First-principles data

PET-OMAD-S (machine-learned potential) gives Sn5Si3 (P3m1, no. 156) a formation enthalpy of 0.2 eV atom⁻¹. PBE gives β-LiGaO2 (+0.5% (010) biaxial strain) a cell volume per atom of 11 Å³/atom. In experiments on unstrained LiGaO2 (Pna21), the volume is 10.75 Å³/atom (diffraction). LDA predicts that Mo2Se3Te (P3m1) (+1.2% biaxial strain in the (0001) plane) (remark: doubtful: the gap is so narrow that the bands may be inverted) has an average electron effective mass of 0.74 m0. r²SCAN gives PtPdSi2 (Pmc21, no. 26) a D(E) averaged from about 0.2 eV below to about 0.2 eV above E_F of 0.234 states/eV per atom. PBEsol gives rock-salt YS (under an applied pressure of 6 GPa) a D(E) averaged from about 0.2 eV below to about 0.2 eV above E_F of 0.410 states/eV per atom, an average Fermi velocity of 9.507 10⁵ m/s and a melting temperature T_m of 3178 K. Measurements on YS (Fm-3m) at ambient pressure find a melting point of 2333 K (quoted from Samsonov's handbook). PBEsol gives V4AlN3 (P63/mmc, no. 194) (lattice fixed to that of Cr4AlN3) an average nearest-neighbour interatomic distance of 2.066 angstrom and a d_avg (V site to first-shell neighbours) of 1.998 angstrom. PBE gives Ni2B (I4/mcm, no. 140) (-1% (110) biaxial strain) a D(E) averaged from about 0.2 eV below to about 0.2 eV above E_F of 0.630 states/eV per atom, an E_strain of 2.469 meV/atom and an average in-plane stress (σ_xx + σ_yy)/2 (tensile > 0) of -4.534 GPa. PET-OMat-S (machine-learned potential) predicts that HfZr2NbO8 (Pmm2, no. 25) has a cell volume per atom of 11 Å³/atom. PBE0@PBE gives InGa5Al2N8 (I-4m2, no. 119) (+1% (001) biaxial strain) a calculated electronic band gap of 3.5 eV. PBE predicts that B2 NiSi has a formation enthalpy of -0.3 eV atom⁻¹. Experimentally, NiSi (Pnma) has a formation enthalpy of -20.5 kcal/mol, or -0.444 eV/atom (298 K, listed as formation energy). MACE-MPA-0 (machine-learned potential) gives Sr2TiRuO6 (I4/m, no. 87) a lowest Γ-point phonon frequency excluding acoustic modes (imaginary reported as negative) of 15.19 1/cm. r²SCAN predicts that NbTiAl10 (R-3, no. 148) has a D(E) averaged from about 0.4 eV below to about 0.4 eV above E_F of 0.437 states/eV per atom. LDA predicts that TiSSe (P3m1) has a cell volume per atom of 19 Å³/atom. PBE gives MnCoNi6 (P4/mmm, no. 123) a cell volume per atom of 11 Å³/atom. HSE06 gives MoCr3O8 (Cmmm, no. 65) (under an applied pressure of 6 GPa) a magnetic moment per atom of 0.7 Bohr magnetons per atom. PBEsol predicts that CdHgSSe (P3m1, no. 156) has a cell volume per atom of 27 Å³/atom. PBEsol gives LiFe6SnGe3 (R3m, no. 160) (-2.4% (0001) biaxial strain) an out-of-plane strain normal to (0001) of 2.101 %. PBEsol gives InGaAlN3 (P3m1, no. 156) (remark: doubtful) a hole effective mass (harmonic mean over directions) of 0.388 m0. PET-MAD-S 1.6 (machine-learned potential) gives W4Ge3Si5 (Cm, no. 8) a cell volume per atom of 14 Å³/atom. LDA gives ZrSe2 (P-3m1, no. 164) (remark: doubtful) an arithmetic mean of the Voigt and Reuss shear moduli of 29.94 GPa, a Young's modulus (Voigt–Reuss–Hill average) of 71.26 GPa, a second-order elastic constant C11 of 120.8 GPa, a second-order elastic constant C12 of 25.63 GPa, a second-order elastic constant C13 of 8.38 GPa and a second-order elastic constant C33 of 52.40 GPa. PET-OMAD-S (machine-learned potential) predicts that chalcopyrite AgGaSe2 (I-42d) has a lowest Γ-point phonon frequency excluding acoustic modes (imaginary reported as negative) of 22.07 1/cm. PBEsol gives a sheet of WReS3Se a D(E) averaged from about 0.2 eV below to about 0.2 eV above E_F of 0.466 states/eV per atom. RPBE predicts that corundum V2O3 has a maximum spin magnetic moment on a single atom of 1.033 Bohr magnetons. Measurements on V2O3 (R-3c) find an ordered moment of 1.2 μB (for V). HSE06@PBE gives CdS (P63mc, no. 186) (under an applied pressure of 0.5 GPa) a calculated electronic band gap of 2.0 eV. Measurements on CdS (wurtzite, zincblende) at ambient pressure find a band gap of 2.42 eV (300 K, direct). r²SCAN predicts that SnGePb3 (Cm, no. 8) has a cell volume per atom of 37 Å³/atom. PET-OMat-S (machine-learned potential) predicts that ZrTiS4 (P2/c) has a cell volume per atom of 23 Å³/atom. EAM (force field) gives Pd2CuAg (C2/m, no. 12) an arithmetic mean of the Voigt and Reuss shear moduli of 40.85 GPa, a Young's modulus (Voigt–Reuss–Hill average) of 112.8 GPa, a ν (Hill average) of 0.381, a polycrystalline longitudinal sound velocity of 4.416 km s⁻¹, a S-wave velocity of the polycrystalline material of 1.938 km s⁻¹ and a Debye characteristic temperature from elastic data of 266.1 K. HSE06@PBE gives K2SiF6 (Fm-3m) a calculated electronic band gap of 10.4 eV. In experiments on K2SiF6 (Fm-3m), the optical gap is 9.6 eV (powder, 7.3 K, exciton peak in synchrotron VUV luminescence excitation spectrum). PBEsol gives ErCoCuB2 (I-4m2, no. 119) a magnetic moment per atom of 0.5 Bohr magnetons per atom. PBE+D3 predicts that In2SeS (P-6m2, no. 187) has a calculated electronic band gap of 0.4 eV. r²SCAN predicts that Hf3TiN4 (Pm-3m, no. 221) (+3% (001) biaxial strain) has a density of 11.44 g/cm^3, an average nearest-neighbour interatomic distance of 2.200 angstrom, a smallest first-neighbour distance of hafnium of 2.200 angstrom, a largest Hf–ligand distance in the first coordination shell of 2.297 angstrom and an out-of-plane strain normal to (001) of -1.333 %. r²SCAN gives hexagonal close-packed Al a D(E) averaged from about 0.2 eV below to about 0.2 eV above E_F of 0.385 states/eV per atom and an average Fermi velocity of 15.26 10⁵ m/s.